SrSiF₆ (R3̄, rhombohedral), using the CaSiF₆ cell parameters by DFT-PBEsol → computed band gap 7.47 eV
Mg₂Zn₃CdSe₄Te₂ (Cm, monoclinic) by GW (G0W0 from PBEsol) → computed band gap 1.54 eV
TiPd₂Zn (I4/mmm, tetragonal) by rev-vdW-DF2 → computed band gap 0.00 eV
Hg₄SeS₂Te (Pm, monoclinic) by BEEF-vdW → computed band gap 0.00 eV
La2GaSi2Ge (P-6m2) by vdW-DF2 → computed band gap 0.00 eV
KRbMg₂As₂ (P4mm, tetragonal) by DFT-HSE06 → computed band gap 1.84 eV
Zr2V2W3 (R-3m) by DFT-HSE06 → computed band gap 0.00 eV
Mg3Zn3S4Te2 (P3m1) by DFT-PBEsol (remark: doubtful: the gap is so narrow that the bands may be crossed or inverted) → computed band gap 0.10 eV
Ba₆Se₃TeS₂ (C2/m, monoclinic), -3% (001) biaxial strain by DFT-HSE06 → computed band gap 2.49 eV
MgCd3Hg2Te6 (P3m1) by AM05 (remark: doubtful: the gap is so narrow that the bands may be crossed or inverted) → computed band gap 0.14 eV
NiGaP (F4̄3m, cubic) by HSEsol → computed band gap 0.00 eV
monoclinic HfO₂ (P2₁/c, monoclinic) by HSE12 → computed band gap 6.14 eV; vs measured: band gap = 5.9 eV
chalcopyrite CdSnSb₂ by SG4 → computed band gap 0.00 eV
Y₃PdZn₂ (P4/mmm, tetragonal) by DFT-r2SCAN → computed band gap 0.00 eV
CoNiGeSi3 (R3m) by revTPSS → computed band gap 0.00 eV
Rb₂TeF₄Br₂ (I4/mmm, tetragonal) by DFT-r2SCAN → computed band gap 2.56 eV